Computed values

crystal & symmetry & measured & method & volume per atom [Å³/atom] \\
\hline
In2AsSb & P3m1, #156 & - & PBE+D3(BJ) & 32 \\
Zn4TeS3 & P-43m, #215 & - & DFT-PBEsol & 21 \\
Ta2Si & I4/mcm, #140 & - & DFT-PBE & 16 \\
NbOI2 & C2, #5 & - & r2SCAN+rVV10 & 27 \\
BaSrLiReO6 & F-43m, #216 & - & DFT-PBEsol & 13 \\
CsAgO & I4/mmm, #139 & volume = 26.96 Å³/atom (diffraction) & DFT (LDA) & 25 \\
Na2BiSbO4 & C2 & - & MACE-MPA-0 (machine-learned potential) & 16 \\
CoPtSi4 & C2/m, #12 & - & DFT-PBE & 14 \\
Al3As2Sb & Imm2, #44 & - & SevenNet-l3i5 (machine-learned potential) & 26 \\
PbSbAsO6 & P312, #149 & - & SevenNet-l3i5 (machine-learned potential) & 14 \\
Li2La2Ge3 & Cmcm, #63 & volume = 21.55 Å³/atom (200 K, diffraction) & PET-MAD-S 1.6 (machine-learned potential) & 22 \\
Fe2CoNi & Pmmm, #47 & - & DFT-PBEsol & 11 \\
NbWS2Se2 & Pm, #6 & - & GFN1-xTB (tight binding) & 17 \\
Zr2GeSiO8 & I-4, #82 & - & DFT-PBEsol & 10 \\
ZnSiN2 & R3m, #160 & - & r2SCAN+rVV10 & 10 \\
CsSnI3 & R-3m, #166 & CsSnI3 (Pnma): volume = 43.59 Å³/atom (300 K, diffraction) & DFT-PBEsol & 46 \\
In2Ga3AlAs3P3 & P1, #1 & - & PET-MAD-S 1.6+D3(BJ) (machine-learned potential) & 23 \\
Hf2ZrTiS2Se6 & Cm, #8 & - & rev-vdW-DF2 & 23 \\
Yb4SeS3 & Pm-3m, #221 & - & DFT (r2SCAN) & 22 \\
Ge5STe4 & Cm, #8 & - & DFT-PBEsol & 25 \\
IrPd2NiSi2 & P3m1 & - & PET-OMat-S (machine-learned potential) & 14 \\
orthorhombic SrHfO3 & Pnma, #62 & - & DFT-PBEsol & 13 \\
NbCl4 & C2/m, #12 & volume = 24.57 Å³/atom (diffraction) & PET-MAD-S 1.6+D3(BJ) (machine-learned potential) & 24 \\
CoAgAs2 & P-3m1 & - & DFT-PBE & 17 \\